ordered Ga₀.₈Al₀.₂Sb (space group I4̄, tetragonal), neutral Al-on-Sb antisite defect (next to 4 Ga), relative to the pure elements, supercell of 30 atoms / PBEsol+D3(BJ) (remark: doubtful: it includes the strain energy of another functional's geometry) / formation energy 1.71 eV
delafossite copper(I) gallium oxide (space group R3̄m, rhombohedral), Sb-on-Ga substitution, Sb doping level: 14.3% / RS-DDH / computed widest gap near the Fermi level 2.571 eV / computed gap between filled and empty levels 2.571 eV [experiment: undoped CuGaO2 (R-3m): band gap 2.55 eV (powder, optical absorption)]
Nb₅Se₄ (space group I4/m, tetragonal), As-on-Nb substitution (12-fold site), substitution level 1/15 / DFT (PBEsol) (remark: doubtful: it relaxed to a cell whose proportions differ from the given one's by over 8%) / substitution energy 0.93 eV
rhombohedral tetraaluminium tricarbide (space group R3̄m, rhombohedral), Cu-on-Al substitution (site 2 of 2), substitution level 1/16 / HSE06 hybrid DFT (remark: doubtful) / net spin moment of the cell 2 μB
CoNiCu₂ (space group R3m, rhombohedral), neutral Ni vacancy defect, supercell of 36 atoms / DFT (PBEsol) / mean outward shift of the defect site's first shell of neighbours -0.027 Å / largest shift of a host atom 0.047 Å
Ga₆Te₃SeS₂ (space group Cm, monoclinic), Al-on-Ga substitution (site 4 of 6), substitution level 1/18 / r2SCAN+SOC (remark: doubtful: it includes the strain energy of another functional's geometry) / substitution energy -0.12 eV
W6PdIr (space group Pm-3) / DFT (PBEsol) / longitudinal speed of sound in a polycrystal 4.871 km/s / transverse speed of sound in a polycrystal 2.282 km/s / elastic Debye temperature 307.5 K
hafnium(III) nitride (space group P6̄2m, hexagonal) / DFT-LDA / density of states within about 0.4 eV of the Fermi level 0.527 states/eV per atom
dinickel germanide (space group P6₃/mmc, hexagonal), Ta-on-Ge substitution, Ta doping level: 8.33% / r2SCAN+SOC / density of states within about 0.4 eV of the Fermi level 0.538 states/eV per atom
AgCu₆ (space group R3̄, rhombohedral), neutral Cu vacancy defect, supercell of 28 atoms, under copper-rich conditions / HSE06 hybrid DFT (remark: doubtful: it includes the strain energy of another functional's geometry) / formation energy 0.91 eV
BaCa₃Ir (space group R3̄m, rhombohedral), Cs-on-Ba substitution, substitution level 1/7 / r2SCAN+SOC / density of states within about 0.4 eV of the Fermi level 0.718 states/eV per atom
LiH₃NI (space group P2₁, monoclinic), Na-on-Li substitution, substitution level 1/12 / HSE06+D3 / computed widest gap near the Fermi level 5.165 eV / computed gap between filled and empty levels 5.165 eV
TaAgS₂ (space group P6₃/mmc, hexagonal), neutral Ta vacancy defect, relative to the pure elements, supercell of 32 atoms / mBEEF (remark: doubtful: it includes the strain energy of another functional's geometry) / formation energy 4.30 eV
AgP2BiS6 (space group P-1), Se substituting for S (site 2 of 6), 1 in 24 / DFT-LDA (remark: doubtful: it includes the strain energy of another functional's geometry) / substitution energy 0.43 eV
TiMnO₄ (space group I4̄m2, tetragonal), vanadium-on-Mn substitution, substitution level 1/5 / DFT (PBEsol) / net spin moment of the cell 12.99 μB / largest spin moment on one atom 2.534 μB
Nb₃CrAl₂C₂ (space group P3m1, trigonal) / PET-OMat-S (machine-learned potential) / formation energy -0.41 eV per atom